First-principles data

Q: What does r2SCAN give for cubic TaWMo₂ in Fm3̄m?
A: The shear modulus of elasticity is 117 GPa and the elastic modulus is 307 GPa.

Q: What does r2SCAN give for tetragonal NiRuAl₂ in P4/mmm?
A: The net magnetization is 0.0 μB/atom.

Q: What does r2SCAN give for TlInS2 in I4cm?
A: The D_calc is 6.08 g/cm³, the energy relative to the most stable decomposition products is 18 meV atom⁻¹ and the cohesive energy Ec is 3.28 eV/atom.

Q: What does HSE06 give for orthorhombic Sn₂SeS in Pmc2₁?
A: The calculated smallest direct gap is 1.38 eV.

Q: What does HSE06 give for Cd2Sn2AsP3 in C2?
A: The calculated band gap Eg is 1.0 eV.

Q: What does r2SCAN give for DyCu2BS4 in P3121 (temperature: 300)?
A: The max. principal κL (300 K, BTE, r2SCAN) is 0.74 W m⁻¹ K⁻¹, the isotropic average of the lattice thermal conductivity tensor at room temperature without isotopic disorder (phonon Boltzmann equation, r2SCAN meta-GGA) is 0.73 W m⁻¹ K⁻¹, the four-phonon scattering rate of heat-carrying phonons normalized to their total rate at room temperature (Boltzmann equation, r2SCAN functional) is 18.8 %, the phonon MFP at 50% of cumulative κL at room temperature from the Boltzmann transport equation with r2SCAN is 14.4 nm, the lattice thermal conductivity along the a axis at room temperature from the Boltzmann transport equation with r2SCAN is 0.71 W m⁻¹ K⁻¹ and the κL along b at room temperature (r2SCAN, phonon BTE) is 0.71 W m⁻¹ K⁻¹.

Q: What does r2SCAN give for FeCo3Si8 in Pm-3m?
A: The mean atomic volume is 13 A^3/atom.

Q: What does r2SCAN, for the best-conducting or the mean polarisation give for orthorhombic Ho₂NiGe₆ in Amm2 (remark: above a zero of ε1 at 0.80 eV that is too damped to count)?
A: The lowest plasmon energy (best-conducting or mean polarization) is 16.41 eV.

Task: estimate the r2SCAN result for the (001) face of monoclinic TlPb₂InSe₄ in C2/m.
Answer: E_surf 0.2 J m-2

Q: What does r2SCAN give for the (101) surface of MgPdSn in Pnma?
A: The E_surf is 0.9 J m-2.

Q: What does HSE06 give for PbGeTeSe in Cm?
A: The calculated smallest direct gap is 1.05 eV.

Q: What does derived from the Bethe-Salpeter equation (on r2SCAN's bands) and from G0W0 with the Bethe-Salpeter equation (from r2SCAN) give for triclinic BC₂₀BrF₁₄ in P1̄?
A: The E(S₁) − 2E(T₁) is -0.92 eV and the lowest triplet exciton energy is 1.68 eV.

Q: What does r2SCAN, from the optical spectrum give for tetragonal LiCuMn₅Te₈ in P4̄2m (wavelength: 633, thickness: 10)?
A: The intraband plasma energy ħω_p is 2.28 eV.

Task: estimate the r2SCAN result for anatase (TiO₂) (temperature: 300).
Answer: c-axis κ_lat at room temperature from first-principles Boltzmann transport (r²SCAN) 5.79 W m⁻¹ K⁻¹
Measurements on TiO2 (I41/amd) find a thermal conductivity of 4.3 W/(m K) (film, 345 nm, along c, 295 K, time-domain thermoreflectance).

Task: estimate the r2SCAN+rVV10 result for Nb3O5F4 in C2/m.
Answer: D_calc 3.93 g/cm³, energy relative to the most stable decomposition products 21 meV atom⁻¹, cohesive energy Ec 6.29 eV/atom and N(EF) 0.29 per eV per atom

Q: What does r2SCAN give for hexagonal LiNbTe₂ in P6₃/mmc?
A: The calculated band gap Eg is 0.6 eV.